Calculations on Cu9Ge [C2] with r2SCAN yield a net magnetization of 0.0 μB per atom.
With r2SCAN, we obtain for CsKSe [Pnma] a rigidity modulus of 8 GPa and a Young's modulus (Y) of 21 GPa.
With r2SCAN+U, we obtain for Mn2WO6 [Cm] a formation energy from the elements of -1.9 eV per atom.
With r2SCAN+U, we obtain for MnAlZrO5 [P2_1/c] a mean atomic volume of 10 Å3/atom.
With HSE06, we obtain for Cs4MnFe3O8 [P-4] a computed energy gap of 2.5 eV.
With r2SCAN, we obtain for the (10-11) surface of ZrTiCrMn3 [P6_3mc] an E_surf of 2.0 J/m2.
With the learned potential PET-MAD, at its own relaxed structure and not DFT's, we obtain for AuGeN [P2_1/m] a mean atomic volume of the MLFF-optimized structure of 15.15 Å3/atom, a formation energy from a machine learning potential at its own optimized geometries of -0.030 eV per atom and a formation energy with respect to competing phases, with relaxations and energies from the same ML interatomic potential of 62 meV per atom.
Calculations on Mg4HfTa3O10 [P-1] (no spin) with r2SCAN yield a formation energy from the elements of -2.9 eV per atom.
With HSE06, we obtain for rock salt CaTe a computed direct gap E_g^dir of 3.53 eV.
With r2SCAN, we obtain for the (001) surface of BaNdV2O6 [P4/mmm] (remark: perhaps lowered by a distortion) an E_surf of 1.5 J/m2.
Calculations on filled skutterudite SrFe4Sb12 with r2SCAN yield a maximum atomic magnetic moment μ_max of 1.46 Bohr magnetons, a net magnetization of 0.00 T, an absolute DOS spin polarization at E_F of 0.00 % and a lowest energy among non-FM spin configurations, referenced to FM of -45 meV per magnetic atom.
With r2SCAN, we obtain for the (210) surface of Nb3Te [Pm-3n] a WF of 3.9 eV.
With r2SCAN, we obtain for FeRuRhSn [F-43m] a maximum atomic magnetic moment μ_max of 3.40 Bohr magnetons, a net magnetization of 0.92 T, an absolute DOS spin polarization at E_F of 30 % and a lowest energy among non-FM spin configurations, referenced to FM of 161 meV per magnetic atom.
Calculations on TiTaS6 [P-1] with r2SCAN yield a rigidity modulus of 21 GPa and a Young's modulus (Y) of 52 GPa.
Calculations on SrMnO(BO3) [Pnma] with r2SCAN+U yield a bulk modulus of 114 GPa.
With r2SCAN+rVV10, we obtain for Bi2PdHfSe6 [P-3m1] a net magnetization of 0.0 μB per atom.
With r2SCAN+rVV10, we obtain for CuPI5 [P1] a mean atomic volume of 35 Å3/atom.
Calculations on Ga2SiS5 [C222_1] with r2SCAN+rVV10 yield a formation energy from the elements of -0.8 eV per atom.
Calculations on BaNi2Fe2N4 [P21/m] with r2SCAN yield a formation energy from the elements of -0.3 eV per atom.
Calculations on Ni2Au [Fd-3m] with r2SCAN yield a D_calc of 13.69 g/cm^3, an E_compound − E_competing phases of 140 meV per atom, a cohesion energy of 4.10 eV per atom and an electronic density of states at the Fermi level N(E_F) of 0.81 per eV per atom.
With r2SCAN, we obtain for LaAlSi2 [P3m1] a rigidity modulus of 45 GPa and a Young's modulus (Y) of 113 GPa.
In experiments on LaCoO3 (Pm-3m), the volume is 11.15 Å³/atom (diffraction). Calculations on LaCoO3 [R-3c] with r2SCAN+U yield a mean atomic volume of 12 Å3/atom.
Calculations on Cu2(BO3)(NO3) [C2] with r2SCAN+U yield a mean atomic volume of 10 Å3/atom.
In experiments on CrS (C2/c), the formation enthalpy is -155.6 kJ/mol (monoclinic, 298 K). Calculations on monoclinic CrS with HSE06 yield a formation energy from the elements of -1.0 eV per atom.